First-principles data

Q: What does PBEsol give for Al2Ni3Co3Nb4 [Pm]?
A: The density of states within about 0.4 eV of the Fermi level is 1.177 states/eV per atom.

Task: estimate the r2SCAN result for Mg4Pd3Cu [Cmmm].
Answer: density of states within about 0.4 eV of the Fermi level 0.338 states/eV per atom and energy relative to the I4/mmm order -0.089 meV/atom

Q: What does HSE06 give for In6NSb2PAs2 [Cm] (+1.2% biaxial strain in the (001) plane)?
A: The density of states within about 0.4 eV of the Fermi level is 0.073 states/eV per atom, the energy relative to the unstrained cell is 2.189 meV/atom and the mean in-plane stress, positive in tension is 1.095 GPa.

Q: What does r2SCAN give for GaRhZr [Pnma]?
A: The density of states within about 0.4 eV of the Fermi level is 0.531 states/eV per atom and the energy relative to the P-62m structure is 25.57 meV/atom.

Q: What does r2SCAN give for Hf2TiNi4Ge4 [Immm] (+1.6% uniaxial strain along [010], other dimensions held)?
A: The density of states within about 0.4 eV of the Fermi level is 0.417 states/eV per atom, the energy relative to the unstrained cell is 2.913 meV/atom and the uniaxial stress, positive in tension is 4.032 GPa.

Task: estimate the LDA result for MoTiSeTe3 [P-6m2] (on the lattice of NbMoSeTe3).
Answer: density of states within about 0.4 eV of the Fermi level 0.518 states/eV per atom

Task: estimate the r2SCAN result for Sn3Y [I4/mmm].
Answer: density of states within about 0.4 eV of the Fermi level 0.433 states/eV per atom

In the lab, Sn2Mn3 (Pnma) shows an ordered moment of 2.3 μB (powder, for Mn, neutron diffraction at low temperature).
Task: estimate the mTASK result for Sn2Mn3 [Pnma].
Answer: density of states within about 0.4 eV of the Fermi level 0.435 states/eV per atom, spin polarisation near the Fermi level -47.93 % and largest spin moment on one atom 3.732 μB

Task: estimate the BEEF-vdW result for Pt3CrTe8 [C2/m].
Answer: density of states within about 0.4 eV of the Fermi level 0.334 states/eV per atom, spin polarisation near the Fermi level -0.71 % and largest spin moment on one atom 2.885 μB

Task: estimate the rMS-RPBEl result for Ni2LaC4 [I4_1/amd] (on the lattice of LaNi2O4).
Answer: density of states within about 0.4 eV of the Fermi level 0.216 states/eV per atom

Task: estimate the HSE06 result for Ge3Sn8C [P3m1].
Answer: density of states within about 0.4 eV of the Fermi level 0.093 states/eV per atom

In the lab, Sr2CoO3Cl (P4/nmm) shows an ordered moment of 2.82 μB (for Co, at 3 K, by neutron diffraction, on a powder).
Q: What does r²SCAN+rVV10 give for Sr2CoO3Cl [P4/nmm] (spins ferromagnetic) (remark: doubtful: the run may have ended in a false, metastable or unconverged electronic or spin state)?
A: The density of states within about 0.4 eV of the Fermi level is 0.444 states/eV per atom, the spin polarisation near the Fermi level is -70.40 % and the largest spin moment on one atom is 2.515 μB.

Task: estimate the r2SCAN result for PbSnIn2Au8Sb4 [Cmmm] (+4.5% shear strain between [100] and [010]).
Answer: density of states within about 0.4 eV of the Fermi level 0.411 states/eV per atom, energy relative to the unstrained cell 0.278 meV/atom and shear stress 0.091 GPa

Q: What does BEEF-vdW give for Al8Ni2Rh4PtIr [Imm2] (-3% uniaxial strain along [001])?
A: The density of states within about 0.4 eV of the Fermi level is 0.436 states/eV per atom.

Task: estimate the r2SCAN result for Nb2ScO6 [P2_1].
Answer: density of states within about 0.4 eV of the Fermi level 0.377 states/eV per atom and energy relative to the P21/c order 1.002 meV/atom

Task: estimate the PBEsol result for SnCdAg2Se4 [Ama2] (remark: doubtful: it relaxed to a cell whose proportions differ from the given one's by over 8%).
Answer: density of states within about 0.4 eV of the Fermi level 0.341 states/eV per atom and energy relative to the I-42m order 69.78 meV/atom

Task: estimate the v2-sregTM result for Au4ZnCdO8 [F-43m] (remark: doubtful: the cells may be in different spin or electronic states, so their differences needn't come from the stated change).
Answer: density of states within about 0.4 eV of the Fermi level 0.859 states/eV per atom

Task: estimate the PBEsol result for Pt2NiAl3 [I-42d].
Answer: density of states within about 0.4 eV of the Fermi level 0.569 states/eV per atom and energy relative to the P-4m2 order 7.429 meV/atom

Experimentally, V2Lu2O7 (Fd-3m) has an ordered moment of 0.95 μB (powder, for V, 5 K, SQUID saturation moment per V).
Task: estimate the vdW-DF result for pyrochlore V2Lu2O7 (spins ferromagnetic).
Answer: density of states within about 0.4 eV of the Fermi level 0.447 states/eV per atom, spin polarisation near the Fermi level 99.16 % and largest spin moment on one atom 1.005 μB

Task: estimate the GAM result for AlFe14Si [Cmmm].
Answer: density of states within about 0.4 eV of the Fermi level 0.706 states/eV per atom, spin polarisation near the Fermi level -43.72 % and largest spin moment on one atom 2.594 μB

Q: What does r2SCAN give for AlAuSc [P-62c] (-1.6% biaxial strain in the (10-10) plane) (remark: doubtful)?
A: The density of states within about 0.4 eV of the Fermi level is 0.395 states/eV per atom and the mean in-plane stress, positive in tension is -3.235 GPa.

Task: estimate the PBEsol result for Ni3Mn2CoW6 [P4mm] (on the lattice of Fe6CoMn2Ni3).
Answer: density of states within about 0.4 eV of the Fermi level 0.792 states/eV per atom

Task: estimate the HSE06 result for Ta2IrNi8 [C2/m] (+1.5% biaxial strain in the (001) plane, other dimensions held).
Answer: density of states within about 0.4 eV of the Fermi level 0.598 states/eV per atom

Task: estimate the r²SCAN+D3(BJ) result for SnHfSe2Te2 [Pm].
Answer: density of states within about 0.4 eV of the Fermi level 0.266 states/eV per atom

When CuRh2O4 (I41/amd) is measured, the ordered moment is 0.56 μB (for Cu, reduced by quantum fluctuations, at 4 K, by neutron diffraction, on a powder).
Task: estimate the SCAN result for CuRh2O4 [Fd-3m].
Answer: density of states within about 0.4 eV of the Fermi level 0.648 states/eV per atom, spin polarisation near the Fermi level -51.20 % and largest spin moment on one atom 0.399 μB

Q: What does r2SCAN give for Sb4MnSe8 [R-3m]?
A: The density of states within about 0.4 eV of the Fermi level is 0.393 states/eV per atom, the spin polarisation near the Fermi level is 9.60 % and the largest spin moment on one atom is 4.253 μB.

Q: What does HISS give for Ti2W10Al3Cu [Fmm2]?
A: The density of states within about 0.4 eV of the Fermi level is 0.557 states/eV per atom.

Task: estimate the HSE03 result for Ni3PtS6 [R-3] (R-3 order with 12% unlike pairs).
Answer: density of states within about 0.4 eV of the Fermi level 0.470 states/eV per atom

Q: What does r2SCAN give for Ti3TaAl2N2 [P-3m1] (P-3m1 order with 0% unlike pairs)?
A: The density of states within about 0.4 eV of the Fermi level is 0.369 states/eV per atom and the energy relative to the P3m1 order is 8.332 meV/atom.

Q: What does LDA give for Os3O6Br5Cl [Fmm2] (-1% uniaxial strain along [100])?
A: The density of states within about 0.4 eV of the Fermi level is 0.678 states/eV per atom.

Q: What does LDA give for HfZr5N5 [C2/m]?
A: The density of states within about 0.4 eV of the Fermi level is 0.384 states/eV per atom.

Task: estimate the r²SCAN+SOC result for W2Al2O7 [C2/m] (at 10 GPa).
Answer: density of states within about 0.4 eV of the Fermi level 0.081 states/eV per atom